Simulation summary

Crystal, Space group, Case, Functional, Remark, Result, experimental value
Ge3N4, "I-43d, #220", -, revPBE+D3(BJ), -, lowest optical phonon frequency at Γ (imaginary shown as negative) 135.1 cm-1, -
TiMoN2, P-6, "+1.6% biaxial strain in the (0001) plane, other dimensions held", r²SCAN, -, DOS within ~0.4 eV of E_F 0.293 states/eV per atom; energy relative to the unstrained structure 11.05 meV/atom; mean biaxial stress (tension positive) 10.61 GPa, -
Sn2CdS3, P-3m1, -, PBE, -, modulus of rigidity (Hill average) 23.31 GPa; Hill-averaged Young's modulus 61.95 GPa; c11 92.25 GPa; c12 46.72 GPa; c13 44.99 GPa, -
Mn2HfTiO6, "R3, #146", -, r²SCAN, doubtful, hole effective mass (harmonic mean over directions) 5.834 mₑ, -
AgCuTa2O6, "R32, #155", -, PBE, -, electron effective mass m* 0.64 mₑ, -
RuCo2PdSi8, "Pmmm, #47", at 4 GPa, r²SCAN, -, DOS within ~0.4 eV of E_F 0.271 states/eV per atom, -
InB2N3, -, "2D form, +0.75% uniaxial strain in its plane, at right angles to a shortest lattice vector", LDA, -, calculated band gap E_g 3.3 eV, -
rhombohedral perovskite LaAlO3, -, -, LDA, -, calculated E_g^dir 3.930 eV, "band gap = 5.6 eV (single crystal, optical measurement)"
NaCo3F7, "C2/c, #15", -, PBE+U, -, average volume per atom 13 A^3/atom, -
cubic BaSi2, -, -, PET-OMAD-S (machine-learned potential), -, bulk modulus K 51 GPa, BaSi2 (Pnma): bulk modulus = 27.9 GPa
HfTiSi4, "Amm2, #38", +1.5% biaxial strain in the (001) plane, WC, -, DOS within ~0.2 eV of E_F 0.262 states/eV per atom, -
Mg2SnGeO6, "R3, #146", +2.25% shear strain between [1-100] and [0001], PET-OMat-S (machine-learned potential), -, energy relative to the unstrained structure 1.145 meV/atom; shear stress σ_s 1.482 GPa, -
body-centered cubic Mo, -, -, r²SCAN, -, DOS within ~0.2 eV of E_F 0.562 states/eV per atom; average Fermi velocity 8.383 10⁵ m/s; modulus of rigidity (Hill average) 127.8 GPa; Hill-averaged Young's modulus 331.9 GPa; c11 497.0 GPa; c12 164.4 GPa, "shear modulus = 123 GPa (treated as isotropic solid), Young's modulus = 324 GPa (wire), C11 = 441.6 GPa (single crystal), C12 = 176 GPa (bcc, single crystal, 298 K)"
In3Sn2, "C2/m, #12", -, LDA, doubtful: it includes the strain energy of another functional's geometry, ΔH_f 0.0 eV atom⁻¹, -
KLaSiS4, "P21/m, #11", "-1.5% uniaxial strain along [100], other dimensions held", PBEsol, -, electron effective mass m* 1.38 mₑ, -
SrCa, P4/mmm, -, PBEsol+U, -, average volume per atom 46 A^3/atom, -